Benchmark for C2H5N3O4S2 (P212121)

Volume
- calculated, r2SCAN+rVV10: 10.48 Å³/atom
- expt.: 10.85 Å³/atom (120 K, diffraction)